First-principles data

[DFT-HSE06] Mo2NbV (space group Fm-3m), neutral niobium vacancy, 32-atom simulation cell, with respect to the elemental phases (remark: doubtful: it includes the strain energy of another functional's geometry): E_f = 4.03 eV
[HSE12s] Pt4Ni3Ga (space group I4/mmm), (100) surface, 9.6 Å film (remark: doubtful: the cells may be in different spin or electronic states, so their differences needn't come from the stated change): work function Φ = 4.67 eV
[TASK] (010)-oriented lithium ozonide surface (space group Imm2), 9.9 Å thick (remark: doubtful): work function Φ = 6.39 eV
[DFT-HSE06] AlGa3N4 (space group I-42m): computed width of the largest electronic gap close to EF = 3.640 eV, computed E_LUMO − E_HOMO = 3.640 eV; vs experiment: AlGa3N4 (alloy, P63mc): band gap 3.95 eV (film, 106 nm, 300 K, spectroscopic ellipsometry)
[DFT-r2SCAN] Mg3RhAg2, (101) film, about 9 Å thick (on the ordered crystal's own axes), with Zn for the outermost Ag: work function Φ = 3.72 eV
[r2SCAN+rVV10] V2MnBr6 (space group C2/m), sheet, 2 layers (remark: not the ground state): mean NN distance = 2.643 Å, thickness between the outermost atoms = 9.225 Å, average interlayer spacing = 6.198 Å
[MS2] (010)-oriented AlAs2Ga2P surface (space group Imm2), 5.9 Å thick: computed minimum direct energy gap = 0.811 eV
[DFT (LDA)] PtSe3TaTe (space group Cm), 2D form, thickness 1 layer (remark: doubtful: it includes the strain energy of another functional's geometry): E_f = -0.40 eV/atom